Al3Ga4As7 [No. 8], Bi-for-As substitution (site 3 of 7), site fraction 1/21 by revPBE → calculated max. energy gap near EF 0.625 eV, calculated HOMO-LUMO gap 0.625 eV
ordered In0.75Al0.25N [No. 6], neutral In vacancy (site 2 of 3), 32 atoms per supercell by HSE06@PBE → calculated max. energy gap near EF 0.527 eV, calculated HOMO-LUMO gap 0.527 eV, total spin moment ms of the cell 3 μ_B, highest spin moment of any atom 0.239 μ_B
GaAlB4N6 [No. 6], neutral B vacancy (site 3 of 4), 24 atoms per supercell by LDA → calculated max. energy gap near EF 2.173 eV, calculated HOMO-LUMO gap 0.000 eV
KH2PO3Te [No. 8], Si-for-P substitution, site fraction 1/4 by PBEsol → calculated max. energy gap near EF 2.852 eV, calculated HOMO-LUMO gap 0.000 eV
ordered Ge0.5Si0.5O2 [No. 65], Cl-for-O substitution (next to 2 Ge and 1 Si), site fraction 1/16 by PBE+D3(BJ) → calculated max. energy gap near EF 2.080 eV, calculated HOMO-LUMO gap 0.000 eV
ordered In2Te2.5S0.5 [No. 8] by HSE06@PBE → calculated max. energy gap near EF 1.280 eV, calculated HOMO-LUMO gap 1.280 eV
zinc(II) oxide by PBE+D4 → calculated max. energy gap near EF 0.728 eV, calculated HOMO-LUMO gap 0.728 eV [observed: band gap 3.4 eV]
lead metastannate [No. 63] by r2SCAN+D3(BJ) → calculated max. energy gap near EF 2.495 eV, calculated HOMO-LUMO gap 2.495 eV [observed: PbSnO3 (Fd-3m): band gap 2.8 eV (powder, UV-vis diffuse reflectance)]
zinc telluride by r²SCAN → calculated max. energy gap near EF 1.797 eV, calculated HOMO-LUMO gap 1.797 eV [observed: band gap 2.26 eV]
ordered Hg0.5Zn0.5S [No. 156], Ag-for-Hg substitution (site 3 of 3), site fraction 1/9 by revPBE+D3(BJ) → calculated max. energy gap near EF 0.426 eV, calculated HOMO-LUMO gap 0.000 eV
cubic strontium titanium oxide by PBEsol → calculated max. energy gap near EF 1.813 eV, calculated HOMO-LUMO gap 1.813 eV [observed: band gap 3.27 eV (perovskite)]
ordered Sn0.125Si0.875C [No. 6] by PBEsol → calculated max. energy gap near EF 1.439 eV, calculated HOMO-LUMO gap 1.439 eV
Mg2Cs2Br3I3 [No. 187], Ag-for-Mg substitution, site fraction 1/6 by HSE06 → calculated max. energy gap near EF 3.886 eV, calculated HOMO-LUMO gap 0.301 eV, total spin moment ms of the cell 1 μ_B, highest spin moment of any atom 0.170 μ_B
GeSi5 [No. 119], Sb-for-Si substitution (site 3 of 3), site fraction 1/25 by PBEsol → calculated max. energy gap near EF 0.445 eV, calculated HOMO-LUMO gap 0.000 eV
ZnCd5SSe5 [No. 8], Au-for-Cd substitution (site 1 of 5), with 10% gold by HSEsol → calculated max. energy gap near EF 0.884 eV, calculated HOMO-LUMO gap 0.000 eV
MoWS3Se [No. 156], neutral antisite W on the Mo sublattice, 24 atoms per supercell by HSE06 → calculated max. energy gap near EF 1.250 eV, calculated HOMO-LUMO gap 1.250 eV
ordered In1.5Al0.5O3 [No. 146], neutral antisite In on the Al sublattice, 40 atoms per supercell by PBE → calculated max. energy gap near EF 1.521 eV, calculated HOMO-LUMO gap 1.521 eV
ilmenite-type LN by HSE06@PBE → calculated max. energy gap near EF 5.872 eV, calculated HOMO-LUMO gap 5.872 eV [observed: LiNbO3 (R3c): optical gap 3.85 eV (optical absorption)]
ordered Ga0.5Al0.5N [No. 166], neutral antisite Ga on the Al sublattice, 32 atoms per supercell by HSE06 → calculated max. energy gap near EF 3.123 eV, calculated HOMO-LUMO gap 3.123 eV
SnZrS3Se [No. 156], neutral S vacancy (site 1 of 3), 24 atoms per supercell by PBE+D3(BJ) → calculated max. energy gap near EF 0.491 eV, calculated HOMO-LUMO gap 0.491 eV
orthorhombic barium titanium oxide, Sr-for-Ba substitution, site fraction 1/8 by PBE → calculated max. energy gap near EF 2.027 eV, calculated HOMO-LUMO gap 2.027 eV [observed: undoped BaTiO3 (tetragonal, P4mm): band gap 3.3 eV]
InGaS2 [P63mc] by LDA → calculated max. energy gap near EF 0.830 eV, calculated HOMO-LUMO gap 0.830 eV
vacancy-ordered double perovskite rubidium hexaiodoplatinate(IV) by HSE06 → calculated max. energy gap near EF 1.287 eV, calculated HOMO-LUMO gap 1.287 eV [observed: optical gap 1.33 eV (powder)]
AlNiF5 [No. 12], Ge-for-Al substitution, site fraction 1/4 by HSEsol (remark: doubtful) → calculated max. energy gap near EF 3.063 eV
Sb2Se2Te, neutral Se vacancy (3-fold site) in a sheet, +1.5% in-plane biaxial strain, 35-atom supercell by HSE03 → calculated max. energy gap near EF 0.663 eV, calculated HOMO-LUMO gap 0.227 eV
chalcopyrite copper gallium selenide, neutral Ga vacancy, 32 atoms per supercell by PBEsol → calculated max. energy gap near EF 0.344 eV, calculated HOMO-LUMO gap 0.000 eV [observed: undoped CuGaSe2 (chalcopyrite, I-42d): band gap 1.67 eV (direct)]
Mn3MgTe4 [No. 115], neutral Mg vacancy, 32 atoms per supercell by B3LYP → calculated max. energy gap near EF 1.998 eV, calculated HOMO-LUMO gap 0.857 eV, total spin moment ms of the cell 2 μ_B, highest spin moment of any atom 4.299 μ_B
In3GaO6 [R3] by PBEsol+D3(BJ) → calculated max. energy gap near EF 0.982 eV, calculated HOMO-LUMO gap 0.982 eV
TiZrHf2O8 [No. 121] by PBEsol → calculated max. energy gap near EF 3.348 eV, calculated HOMO-LUMO gap 3.348 eV
zinc metasilicate [No. 155] by PBE → calculated max. energy gap near EF 3.253 eV, calculated HOMO-LUMO gap 3.253 eV
TiSi2O6 [C222] by PBE → calculated max. energy gap near EF 4.091 eV, calculated HOMO-LUMO gap 4.091 eV
InScYN3 [No. 44], Hf-for-Y substitution, site fraction 1/5 by LDA → calculated max. energy gap near EF 1.078 eV, calculated HOMO-LUMO gap 0.000 eV